Simulation summary

## Cr1 La2 Mn1 S6 in Fm-3m, in the La₂TiMnS₆ lattice
LDA results
DOS within ~0.2 eV of EF: 0.322 states/eV per atom
spin polarisation near the Fermi level: 67.83 %
largest single-site spin moment (m_max): 3.510 μB

## Ag3 Cu3 Ga2 in P-6m2
LDA (VWN) results
DOS within ~0.2 eV of EF: 0.304 states/eV per atom

## rock salt hafnium nitride in Fm-3m
WC results
DOS within ~0.2 eV of EF: 0.298 states/eV per atom

## Hf1 Pd2 Se2 Te4 in P3m1, under biaxial strain of -1.6% in the (0001) plane
vdW-DF-cx results
DOS within ~0.2 eV of EF: 0.494 states/eV per atom

## Co4 Ni1 Rh1 in Cm, under biaxial strain of +1% in the (001) plane
PBE results
DOS within ~0.2 eV of EF: 1.023 states/eV per atom
spin polarisation near the Fermi level: -56.41 %
largest single-site spin moment (m_max): 1.761 μB
energy relative to the unstrained structure: 2.222 meV per atom
⟨σ∥⟩ (tension positive): 3.161 GPa

## Ag1 La1 O3 in R-3c, initial space group R3c
PBE results
remark: doubtful
DOS within ~0.2 eV of EF: 0.199 states/eV per atom

## beta-brass (CuZn), under biaxial strain of -3.6% in the (110) plane
vdW-DF-cx results
DOS within ~0.2 eV of EF: 0.232 states/eV per atom
mean Fermi speed: 13.38 10⁵ m/s
energy relative to the unstrained structure: 34.37 meV per atom
⟨σ∥⟩ (tension positive): -13.73 GPa

## HfCrCN in P3m1
r2SCAN results
DOS within ~0.2 eV of EF: 0.405 states/eV per atom
mean Fermi speed: 3.126 10⁵ m/s

## C1 Ge3 in P-4m2
GFN1-xTB (tight binding) results
DOS within ~0.2 eV of EF: 0.015 states/eV per atom

## As1 Ce2 Ga1 Sb4 in I4mm
LDA results
DOS within ~0.2 eV of EF: 1.136 states/eV per atom

## L12 Fe₃Pt in Pm-3m
LDA results
DOS within ~0.2 eV of EF: 1.379 states/eV per atom
mean Fermi speed: 2.911 10⁵ m/s
spin polarisation near the Fermi level: -12.61 %
largest single-site spin moment (m_max): 2.423 μB
experiment: ordered moment = 2.7 μB (Cu3Au type, for Fe, 4.2 K, atomically ordered)

## Bi4 Ca2 Fe1 Mo1 in P-4m2
PBE results
DOS within ~0.2 eV of EF: 0.630 states/eV per atom
spin polarisation near the Fermi level: -17.37 %
largest single-site spin moment (m_max): 2.489 μB

## B31 nickel monosilicide, under biaxial strain of -0.8% in the (010) plane
r2SCAN results
DOS within ~0.2 eV of EF: 0.232 states/eV per atom

## PbAl2SnO6 in P-3m1
PBE results
remark: doubtful
DOS within ~0.2 eV of EF: 0.095 states/eV per atom

## Nb1 Te4 W1, nanosheet, ΔL/L0 = +3% along the in-plane direction orthogonal to a shortest lattice vector, other dimensions clamped
PBEsol results
DOS within ~0.2 eV of EF: 0.709 states/eV per atom
energy relative to the unstrained structure: 7.640 meV per atom
uniaxial stress (tension positive): 2.346 N/m

## Mg2Al5 in I4/mmm, +2.4% uniaxial strain along [110]
WC results
DOS within ~0.2 eV of EF: 0.387 states/eV per atom

## ε-Cu3Sn in Pmmn
PBE+D3(BJ) results
DOS within ~0.2 eV of EF: 0.266 states/eV per atom

## Ba1 La1 O6 Ti2 in Fm-3m, in the BaLaFe₂O₆ lattice
PBE results
DOS within ~0.2 eV of EF: 0.216 states/eV per atom

## Al1 Ta1 in R-3m
PBE results
DOS within ~0.2 eV of EF: 0.641 states/eV per atom
polycrystalline shear modulus in the Voigt-Reuss-Hill approximation: 38.44 GPa
isotropic Young's modulus in the Voigt–Reuss–Hill (VRH) scheme: 106.3 GPa
c11: 255.6 GPa
c12: 133.3 GPa
c13: 67.96 GPa

## N2 Nb1 Ti1 in P4/mmm, [001] axis strained uniaxially by -1.6%
PBEsol results
remark: doubtful: the k-mesh, or the interpolation on it, may be too coarse
DOS within ~0.2 eV of EF: 0.449 states/eV per atom
mean Fermi speed: 7.849 10⁵ m/s

## Al2 C3 Hf5 in R-3m, under biaxial strain of -3.6% in the (0001) plane
rVV10 results
remark: doubtful
DOS within ~0.2 eV of EF: 0.292 states/eV per atom

## InPbS in R-3m, at 3 GPa
r2SCAN results
DOS within ~0.2 eV of EF: 0.500 states/eV per atom

## Nb1 S2 Se2 W1, nanosheet, under an in-plane biaxial strain of +0.75%
LDA results
DOS within ~0.2 eV of EF: 0.515 states/eV per atom

## Co2 Ge1 Mn1 in Fm-3m
WC results
DOS within ~0.2 eV of EF: 0.316 states/eV per atom
mean Fermi speed: 5.098 10⁵ m/s
spin polarisation near the Fermi level: 98.17 %
largest single-site spin moment (m_max): 2.962 μB
experiment: ordered moment = 3.25 μB (for Mn, XMCD)